hybrid DFT (HSE06) run on tetragonal BaNbNiAs2 (I-4m2, no. 119), Sb_As, on 1 of 10 sublattice sites finished: ΔE_sub = 0.91 eV
DFT (PBEsol) run on trigonal IrPd2Te6 (P-31m, no. 162), neutral V_Te, simulation box of 27 atoms finished: DOS within ~0.4 eV of E_F = 0.436 states/eV per atom
DFT (r2SCAN) run on hexagonal CsMgI3 (P6_3/mmc, no. 194), (10-10)-oriented surface, 21.1 Å thick film finished: ionization energy = 5.52 eV
r2SCAN+rVV10 run on AlB2-type MoB2 finished: DOS within ~0.4 eV of E_F = 0.468 states/eV per atom
DFT (PBEsol) run on tetragonal Ba3NiN2O (P4/mmm, no. 123), neutral Ba_i, 28-atom supercell, referenced to the pure elements finished: E_f = 2.78 eV
AM05 run on CsCl-type MnPd, Si_Pd, on 1 of 16 sublattice sites (remark: doubtful: it includes the strain energy of another functional's geometry) finished: ΔE_sub = 0.38 eV
DFT (PBEsol) run on In8GaSn6 (R-3), Mg substituting for In (13-fold site), 1 in 16 finished: ΔE_sub = -0.26 eV
PBEsol+DMFT run on rhombohedral Ta5Mo2 (R-3m, no. 166), (0001)-oriented surface, 6.5 Å thick film finished: largest long-lived d-shell local moment in the paramagnetic state = 0.048 μB, maximum equal-time d-shell moment = 1.750 μB, quasiparticle mass enhancement 1/Z = 1.016
r2SCAN+rVV10+SOC run on orthorhombic Ir2NiCu2Al3 (Cmm2, no. 35), neutral N_i, simulation box of 32 atoms finished: DOS within ~0.4 eV of E_F = 0.470 states/eV per atom
DFT (r2SCAN) run on Cr4AlB6 (Cmmm) finished: unit-cell parameter a = 2.931 angstrom, lattice parameter b = 21.24 angstrom, c lattice constant = 2.917 angstrom
v2-sregTM run on HgBi2 (P-3m1) finished: DOS within ~0.2 eV of E_F = 0.298 states/eV per atom
DFT (PBEsol) run on TaIr (P4/mmm) finished: C13 = 220.5 GPa, C33 = 502.1 GPa, C44 = 150.6 GPa, Hill-averaged Poisson ratio = 0.322, isotropic aggregate V_P = 4.821 km/s, transverse elastic wave velocity in the polycrystal = 2.472 km/s
DFT (PBEsol) run on alpha′-Ag3In finished: unit-cell parameter a = 4.138 angstrom; vs measured: a = 4.144 Å (diffraction)
HISS run on tetragonal CdZn2O3 (I-4m2, no. 119), (100)-oriented surface, 8.3 Å thick film finished: ionization energy = 6.90 eV
DFT (r2SCAN) run on orthorhombic Cu2CoPbSe4 (Fmm2, no. 42) finished: DOS within ~0.4 eV of E_F = 0.404 states/eV per atom, spin polarisation near the Fermi level = 22.46 %, largest on-site spin moment = 2.067 μB
DFT (r2SCAN) run on orthorhombic YScTi2V2Ir4 (C222, no. 21) finished: bulk modulus B = 173 GPa
r2SCAN+SOC run on A15 V3Ir (Pm-3n), W substituting for Ir, 1 in 8 finished: DOS within ~0.4 eV of E_F = 0.706 states/eV per atom
PET-OMAD-S (machine-learned potential) run on Ti3Sb (I4/mcm), (101) surface, 4.6 Å film finished: surface energy per unit area = 1.44 J/m²
hybrid DFT (HSE06) run on Pb2CdSTe2 (P-3m1), neutral Te vacancy, 24-atom cell finished: calculated maximum bandgap in the neighbourhood of the Fermi energy = 0.451 eV, calculated occupied-unoccupied gap = 0.403 eV
rev-vdW-DF2 run on tetragonal SrCa2LaNi (P4/mmm, no. 123) finished: DOS within ~0.4 eV of E_F = 0.952 states/eV per atom
DFT-LDA run on tetragonal Ba2OTe (P4/nmm, no. 129) finished: calculated maximum bandgap in the neighbourhood of the Fermi energy = 1.667 eV, calculated occupied-unoccupied gap = 1.667 eV; vs measured: optical gap = 3.0 eV (approximate value)
DFT (r2SCAN) run on tetragonal ScAgAs2 (P4/nmm, no. 129), (100)-oriented surface, 9.6 Å thick film finished: work function Φ = 4.60 eV
SCAN run on Hf4PtPd (P4/mmm) finished: E_f = -0.75 eV atom⁻¹
PET-MAD-S 1.6 (machine-learned potential) run on Cd3Zn2S2Se3 (R3m), (11-20) surface, 6.1 Å film finished: surface energy per unit area = 0.40 J/m²